At the GGA-PBEsol level, Be2Si2PAs3 (C2, No. 5) shows an orientationally averaged effective hole mass (harmonic average) of 0.256 m_e, a G_VRH of 61.41 GPa, a Young's modulus (Voigt–Reuss–Hill average) of 148.8 GPa, a ν_H of 0.212 and a speed of sound (longitudinal, polycrystalline) of 6.668 km/s.
In the lab, LaNbO4 (monoclinic fergusonite, C2/c) shows a band gap of 4.35 eV (powder, UV-vis diffuse reflectance). At the M06-SX level, lanthanum niobium oxide (LaNbO4) (P2/c, No. 13) shows a calculated smallest valence-to-conduction band gap at the same k-point of 5.898 eV.
According to rVV10, Ti3S4Se2 (Cm, No. 8) has a DOS within ~0.2 eV of E_F of 0.230 states/eV per atom, a G_VRH of 24.64 GPa, a Young's modulus (Voigt–Reuss–Hill average) of 61.28 GPa and a ν_H of 0.243.
At the r²SCAN level, titanium germanide (TiGe) (P-6m2, No. 187) shows a lowest zone-center optical phonon frequency (negative if imaginary) of -49.90 cm⁻¹.
According to HSE, ScTaIr2 (Pm) has a DOS within ~0.2 eV of E_F of 0.354 states/eV per atom and a Fermi-surface average of v_F of 5.341 10⁵ m/s.
According to HSE, CuGeF6 (P-1) (-1.5% biaxial strain in the (001) plane, other dimensions held) has a magnetic moment per atom of 0.12 μB per atom.
According to GGA-PBEsol, B19 TiAu (Pmma, No. 51) (+1.5% biaxial (001) strain at constant perpendicular cell length) (remark: without LO-TO splitting) has a highest optical phonon frequency at Γ of 215 cm⁻¹.
At the HSE level, ordered Mg0.25Cd0.75S (I-42m, No. 121) (remark: doubtful: it includes the strain energy of another functional's geometry) shows an E_form of -0.94 eV atom⁻¹.
At the GGA-PBEsol level, Rb2AsOF5 (I4mm, No. 107) (-1% (110) biaxial strain) shows an ε(0) of 5.6.
According to HSE, the Zr-Cu-Zn compound Zr3CuZn2 (P4/mmm, No. 123) (remark: without LO-TO splitting) has a highest optical phonon frequency at Γ of 187 cm⁻¹.
At the r²SCAN level, LaScCu2O4 (P-3m1) (on the lattice of YScCu2O4) (remark: without LO-TO splitting) shows a highest optical phonon frequency at Γ of 795 cm⁻¹.
According to PET-OMat-S (machine-learned potential), Hg4SSe2Te (I-42m, No. 121) has a K_0 of 40 GPa.
According to SevenNet-l3i5 (machine-learned potential), antiperovskite Ti3AlC (remark: without LO-TO splitting) has a highest optical phonon frequency at Γ of 597 cm⁻¹.
At the DFT-LDA level, Al6PSb5 (Pmm2, No. 25) shows an electron effective mass of 0.19 m_e.
According to HSE, MgCd3SeTe3 (Cm, No. 8) has a calculated electronic band gap of 1.64 eV.
According to optPBE-vdW, LaYPd2 (P4/mmm) has an E_form of -0.86 eV atom⁻¹.
According to r²SCAN, barium aluminum indium oxide (Ba2AlInO5) (Fmm2, No. 42) has an E_form of -2.66 eV atom⁻¹.
At the SevenNet-0 (machine-learned potential) level, zirconium tantalum nitride (Zr3TaN) (Pm-3m, No. 221) shows a lowest zone-center optical phonon frequency (negative if imaginary) of 67.10 cm⁻¹.
At the r²SCAN level, the Sr-Ag-La-In compound SrAgLaIn (P4mm, No. 99) shows a volume per atom of 30.4 Å3/atom.
At the WC level, the Ag-Pd-Sn compound Ag2Pd3Sn2 (R3m, No. 160) shows an E_form of -0.32 eV atom⁻¹.
According to MACE-MPA-0+D3(BJ) (machine-learned potential), InGa7Se6S2 (P3m1, No. 156) (-2% [11-20] uniaxial strain) has an E(ε) − E(0) of 2.429 meV atom⁻¹ and an axial stress under uniaxial loading (tensile positive) of -1.634 GPa.
According to r²SCAN+SOC, W4Si3Ge5 (Imm2) has a calculated electronic band gap of 0.00 eV.
Experiment gives ZrSi (Cmcm) a volume of 17.49 Å³/atom (diffraction). According to MS2, ZrSi (F-43m) has a volume per atom of 28.2 Å3/atom.
At the HSE level, nickel germanide (Ni5Ge) (P-1, No. 2) shows a calculated electronic band gap of 0.00 eV.